Calculated properties

* ZrS$_{2}$ (P6$_{3}$/mmc): GFN1-xTB (tight binding) (remark: doubtful: it relaxed to a cell whose proportions differ from the given one's by over 8%) average volume per atom 21.2 Å^3/atom
* Hf$_{3}$NbC$_{3}$N (Amm2): PET-MAD-S 1.6 (machine-learned potential) average volume per atom 11.9 Å^3/atom
* Ta2VSnSe8 (P3m1), -2% uniaxial strain along [11-20]: rev-vdW-DF2 average volume per atom 22.6 Å^3/atom
* V$_{3}$WCo$_{4}$Ge$_{4}$ (Pm): hybrid DFT (HSE06) average volume per atom 12.5 Å^3/atom
* EuRu$_{2}$SiP (I4mm): DFT (r2SCAN) average volume per atom 16.9 Å^3/atom
* CuCr$_{2}$S$_{4}$ (I4$_{1}$/amd): DFT (PBEsol) average volume per atom 16.2 Å^3/atom [measured: CuCr2S4 (Fd-3m): volume = 16.86 Å³/atom (diffraction)]
* MgCuZn2Se4 (I-42m): DFT (r2SCAN) average volume per atom 23.0 Å^3/atom
* YZn4Ga2 (Cmmm), at 5 GPa: PET-OMat-S (machine-learned potential) average volume per atom 16.5 Å^3/atom